Simulation summary

compound; space group; system; lab value; method; result
Hf4S5SeTe2; Pm; sheet, 1 layer; -; HSE06+D3; calculated E_g^dir 0.673 eV
(1 1 0) orthorhombic BaAg2SiSe2Te2 surface; Fmm2; film 14.5 angstroms in thickness; -; PBEsol+SOC; calculated E_g^dir 1.065 eV
(1 0 1) alpha-CuAlBr4 surface; P-42c; film 10.0 angstroms in thickness; bulk CuAlBr4 (P-42c): optical gap = 4.39 eV (powder, diffuse reflectance onset); GAM; calculated E_g^dir 2.705 eV
(1 1 0) monoclinic LaHS2 surface; P2_1/m; film 10.1 angstroms in thickness; -; HSE06; calculated E_g^dir 3.400 eV
NaO4I; C2/c; -; -; PBEsol+D3(BJ); calculated E_g^dir 2.276 eV
La2OS2; Cmc21; (010) surface, 22.9 Å film; -; HISS+SOC; calculated E_g^dir 3.356 eV
(1 0 0) tetragonal K3VO4 surface; I-42m; film 5.6 angstroms in thickness; -; HSE06; calculated E_g^dir 3.857 eV
(11-20) trigonal BaSbAsO6 surface; P312; film 7.7 angstroms in thickness; -; BEEF-vdW; calculated E_g^dir 2.421 eV
(1 0 0) tetragonal Mg2CdZn2Se5 surface; I-4m2; film 8.2 angstroms in thickness; -; HISS; calculated E_g^dir 3.207 eV
(1 1 0) zincblende AlAs surface; -; film 4.0 angstroms in thickness; bulk AlAs (zincblende, F-43m): smallest direct gap = 2.95 eV (300 K); HSE06@PBE; calculated E_g^dir 2.925 eV
(1 0 0) tetragonal Rb4GaI5 surface; I4; film 11.2 angstroms in thickness; -; HSE06; calculated E_g^dir 4.088 eV
(0 1 0) monoclinic Tl5BiTe4 surface; C2/m; film 9.0 angstroms in thickness; -; HISS; calculated E_g^dir 1.310 eV
trigonal LaCuS2; P3m1; -; -; r²SCAN+rVV10; calculated E_g^dir 2.185 eV
tetragonal Bi2O2ClBr; P4mm; sheet, thickness of 2 layers; -; HSE06@PBE; calculated E_g^dir 3.912 eV
(11-20) rhombohedral Pb2CdSn2S5 surface; R-3m; film 8.1 angstroms in thickness; -; HSE03; calculated E_g^dir 1.778 eV
rhombohedral Zr3N4; R-3m; -; Zr3N4 (cubic (c-Zr3N4), I-43d): band gap = 1.6 eV; HISS; calculated E_g^dir 2.644 eV
(0 0 1) orthorhombic Ag2SeO4 surface; Fddd; film 15.7 angstroms in thickness; -; HISS; calculated E_g^dir 3.434 eV
K2PbSeTe; P21/m; (010) surface, 13.5 Å film; -; r²SCAN+rVV10+SOC; calculated E_g^dir 1.460 eV
orthorhombic RbSrCl3; Pnma; -; -; TASK; calculated E_g^dir 8.635 eV
(11-20) rhombohedral Pb2O3 surface; R-3; film 8.6 angstroms in thickness; -; HSE06; calculated E_g^dir 2.031 eV
(1 1 0) orthorhombic InGa2As3 surface; C222_1; film 11.0 angstroms in thickness; -; HSE06; calculated E_g^dir 1.604 eV
(1 0 0) orthorhombic Na4LiI5 surface; Immm; film 6.7 angstroms in thickness; -; HSE12; calculated E_g^dir 4.224 eV
(11-20) hexagonal SiSn surface; P6_3mc; 4.2 Å film with H-terminated surfaces; -; HSE06; calculated E_g^dir 3.712 eV
monoclinic HfTiSnS6; Cm; sheet, thickness of 2 layers; -; HISS; "calculated E_g^dir 2.151 eV; m_h* (harmonic average over directions) 0.398 m_e"
(0 1 0) monoclinic RhSbO4 surface; P2_1/c; film 4.6 angstroms in thickness; -; BLYP; calculated E_g^dir 0.901 eV
tetragonal AcZnAsO; P4/nmm; -; -; HSE06; calculated E_g^dir 1.176 eV
(1 0 0) orthorhombic UO3 surface; P2_12_12_1; film 10.4 angstroms in thickness; bulk UO3 (P21): band gap = 2.17 eV (experimental value quoted from Idriss); PBEsol+U; calculated E_g^dir 2.476 eV
(1 1 0) cubic KNa2P surface; Fm-3m; film 10.1 angstroms in thickness; -; SCAN+rVV10; calculated E_g^dir 0.496 eV
triclinic As2OS2; P1; sheet, 1L; -; r²SCAN+D3(BJ); calculated E_g^dir 2.087 eV
(0 0 1) monoclinic InGaAl2O6 surface; C2/c; film 5.2 angstroms in thickness; -; WC; calculated E_g^dir 1.421 eV
(1 1 1) antifluorite Mg2Ge surface; Fm-3m; film 3.7 angstroms in thickness; bulk Mg2Ge (Fm-3m): smallest direct gap = 1.64 eV; HSE06@PBE; calculated E_g^dir 1.216 eV
(0 1 0) triclinic BaSn2Te3 surface; P-1; film 14.0 angstroms in thickness; -; HSE06; calculated E_g^dir 1.212 eV